Calculated properties

Formula & Space group & System & Method & Remark & Result & experimental value \\
\hline
Ga3PAs2 & P3m1 & - & MS2 & - & theoretical band gap Eg 1.21 eV & - \\
PtIr & Pmmn & - & rMS-RPBEl & - & N(E) within ~0.2 eV of EF 1.072 states/eV per atom; average vF 4.189 10⁵ m/s & - \\
InGa3P2Sb2 & P-4m2 & - & GGA-PBEsol & - & wavenumber of the lowest-lying optical phonon at the Brillouin zone centre (negative if imaginary) 47.13 cm-1 & - \\
Cs2ZrBr5I & I4mm & - & r2SCAN meta-GGA & - & formation energy from the elements -1.98 eV per atom & - \\
Ti2S2SeTe & P3m1 & - & r²SCAN+D3(BJ) & - & formation energy from the elements -1.31 eV per atom & - \\
MgTa2C & R-3m & - & r2SCAN meta-GGA & - & intrinsic resistivity at 300 K 32.6 micro-ohm cm & - \\
W3Ti & Ama2 & - & SevenNet-l3i5 (machine-learned potential) & - & volume per atom 16.1 Å^3/atom & - \\
half-Heusler lithium zinc arsenide & - & - & GGA-PBEsol & - & wavenumber of the lowest-lying optical phonon at the Brillouin zone centre (negative if imaginary) 184.0 cm-1; birefringence Δn (ne − no) 0.000 & - \\
CdZn2SSe2 & Cm & - & r2SCAN meta-GGA & - & hole eff. mass (directional harmonic avg.) 0.328 m₀ & - \\
Cu2GeTe3 (copper germanium telluride) & Imm2 & uniaxially strained by -2.25% along [001] & HSE06 hybrid DFT & - & N(E) within ~0.2 eV of EF 0.069 states/eV per atom & - \\
InAlPAs & R3m & +1% biaxial strain in the (0001) plane & WC & - & theoretical smallest valence-to-conduction band gap at the same k-point 1.020 eV & - \\
V3Al & P4/mmm & ε_biax = -2.4% in the (100) plane, all other strains zero & r2SCAN meta-GGA & without LO-TO splitting & highest phonon wavenumber at q = 0 (without LO–TO splitting) 366 cm-1 & - \\
Sc2InAlN4 & Cmmm & -1% equibiaxial strain in (100) & PBEsol on HSE06 bands with spin–orbit coupling & doubtful & mean mobility of electrons parallel to the strained plane at T = 300 K 238.3 cm2/V·s & - \\
CsAgF5 & C2/m & at the lattice parameters of FrAgF5 & r²SCAN+D3(BJ) & - & theoretical band gap Eg 0.00 eV & - \\
Zr2VZn & P4/mmm & at the lattice parameters of Ti2VZn & r2SCAN meta-GGA & - & N(E) within ~0.2 eV of EF 1.004 states/eV per atom; average vF 3.429 10⁵ m/s; direction-averaged ωp 5.358 eV; unscreened plasma energy in the basal plane 5.731 eV; ħω_p,c 4.520 eV; ⟨ρλ⟩ (orientational average) 7.551 10⁻¹⁶ Ω m² & - \\
K2GaCoO4 & Pm & - & GGA-PBEsol & - & formation energy from the elements -1.43 eV per atom & - \\
Pb3SnSTe3 & R3m & - & GGA-PBEsol & without LO-TO splitting & highest phonon wavenumber at q = 0 (without LO–TO splitting) 181 cm-1 & - \\
Ba6PtAg & Amm2 & - & r²SCAN+D3(BJ) & - & N(E) within ~0.2 eV of EF 1.027 states/eV per atom & - \\
MgY2Co2 & Immm & 1.5 GPa & PBEsol+DMFT & - & theoretical band gap Eg 0.00 eV & - \\
gamma-tin nitride & - & - & r2SCAN meta-GGA & doubtful & cell parameter a 9.037 Å & a = 9.037 Å (powder, neutron diffraction) \\
AgF2 (silver(II) fluoride) & P21/c & - & r2SCAN meta-GGA & - & wavenumber of the lowest-lying optical phonon at the Brillouin zone centre (negative if imaginary) 46.26 cm-1 & - \\
Ba4PI5 & C2/m & - & r2SCAN meta-GGA & doubtful & electron effective mass 0.55 m₀ & - \\
LaTi2GaC & P4/mmm & - & PBEsol+DMFT & - & theoretical band gap Eg 0.00 eV & - \\
In3Ga2P2Sb3 & C2 & -0.8% equibiaxial strain in (010) & HISS & - & theoretical band gap Eg 1.33 eV & - \\
NbSi3C3Sn & Pm & - & r2SCAN meta-GGA & - & volume per atom 14.0 Å^3/atom & - \\
InGa4N2As3 & R3m & - & r2SCAN meta-GGA & - & volume per atom 18.9 Å^3/atom & - \\
LaAuCo2 & R3m & - & AM05 & doubtful: it includes the strain energy of another functional's geometry & formation energy from the elements -0.11 eV per atom & - \\
KMgBiBr6 & P312 & - & HLE17 & doubtful & hole eff. mass (directional harmonic avg.) 8.230 m₀ & - \\
TiCo2Pt & Cmmm & - & AM05 & - & N(E) within ~0.4 eV of EF 0.949 states/eV per atom; spin polarization P close to the Fermi level -58.21 %; maximum site-projected spin moment 1.089 Bohr magnetons & - \\
Y2AlSi2 & Immm & -1% equibiaxial strain in (001) & HSE06 hybrid DFT & without LO-TO splitting & highest phonon wavenumber at q = 0 (without LO–TO splitting) 405 cm-1 & - \\
VCrB2 & Amm2 & 10 GPa & GGA-PBEsol & without LO-TO splitting & highest phonon wavenumber at q = 0 (without LO–TO splitting) 852 cm-1 & - \\
CrCuSi2Te6 & R3 & - & DFT-LDA & doubtful: it relaxed to a cell whose proportions differ from the given one's by over 8% & formation energy from the elements 0.05 eV per atom & - \\